First-principles data

DFT-r2SCAN run on Ta2N (P-31m) finished: lattice constant a = 5.290 angstrom, cell parameter along the c axis = 4.933 angstrom [experiment: a = 5.285, c = 4.919 Å]
WC run on Ni3Sn-type AlLa₃(0001) (P6₃/mmc, #194), thickness t = 5.4 Å finished: calculated E_g = 0.0 eV [experiment: bulk AlLa3 (P63/mmc): band gap = 0 eV (a metal, no gap)]
r²SCAN+rVV10 run on tetragonal lead titanate, germanium on the lead site (Ge_Pb), 1 of 8 replaced finished: substitutional energy = 0.9 eV
HSEsol run on Fe2Co (P-6m2), (11-20) surface, 3.6 Å film (remark: doubtful: the cells may differ in a second way, such as a distortion that only some of them made, so their differences needn't come from the stated change) finished: electronic density of states near the Fermi level (within about 0.2 eV) = 0.324 states/eV per atom, near-E_F spin polarization = -20.26 %
WC run on LaCoSb2 (P4/nmm), (100) surface, 4.3 Å film finished: EA = 4.0 eV
DFT-r2SCAN run on Sn₃AgNi₃(010) (Cm, #8), thickness t = 6.1 Å finished: electronic density of states near the Fermi level (within about 0.2 eV) = 0.532 states/eV per atom
r²SCAN+D3(BJ) run on ThPtIn (P-62m) finished: electronic density of states near the Fermi level (within about 0.4 eV) = 0.453 states/eV per atom
DFT-HSE06 run on Au₂RhSc (I4/mmm, #139), hafnium on the scandium site (Hf_Sc), 1 of 9 replaced finished: electronic density of states near the Fermi level (within about 0.4 eV) = 0.263 states/eV per atom
DFT (LDA) run on Bi6MoO12 (R-3) (remark: doubtful: it includes the strain energy of another functional's geometry) finished: formation energy per atom = -1.6 eV atom⁻¹
HSE12s run on SrHSBr(11-20) (P6₃mc, #186), thickness t = 7.0 Å finished: calculated E_g = 4.3 eV
DFT (LDA) run on Ni₅Si, film, in (010) orientation,, around 11 angstroms thick, outermost nickel swapped out for cobalt finished: electronic density of states near the Fermi level (within about 0.2 eV) = 1.380 states/eV per atom, near-E_F spin polarization = -51.23 %, max. atomic spin moment m_s = 1.464 μ_B
MS-PBEl run on BaSrPt2Sn6 (Amm2) finished: formation energy per atom = -0.7 eV atom⁻¹
SOGGA run on Cu₅NiPt₂ (Pbam, #55), neutral platinum on the nickel site (Pt_Ni), 32 atoms per supercell, pure elements as reference (remark: doubtful: it includes the strain energy of another functional's geometry) finished: energy of formation = -0.2 eV
DFT-HSE06 run on Au2InSn3 (P-6m2), Hg substituting for Au (next to 1 Au, 1 In and 6 Sn), 1 in 12 finished: electronic density of states near the Fermi level (within about 0.4 eV) = 0.392 states/eV per atom
optB88-vdW run on Sc6Sn2O, (0001) film, about 10 Å thick (on the ordered crystal's own axes) finished: electronic density of states near the Fermi level (within about 0.2 eV) = 1.333 states/eV per atom
DFT-PBEsol run on KIrF₆ (potassium hexafluoroiridate(V)) (R-3m, #166) finished: elastic tensor component C44 = 5.19 GPa, max. atomic spin moment m_s = 0.987 μ_B, Poisson's ratio (Voigt–Reuss–Hill average) = 0.339, speed of sound (longitudinal, polycrystalline) = 2.323 km s⁻¹, speed of sound (shear waves, polycrystal) = 1.146 km s⁻¹, Debye characteristic temperature from elastic data = 154.0 K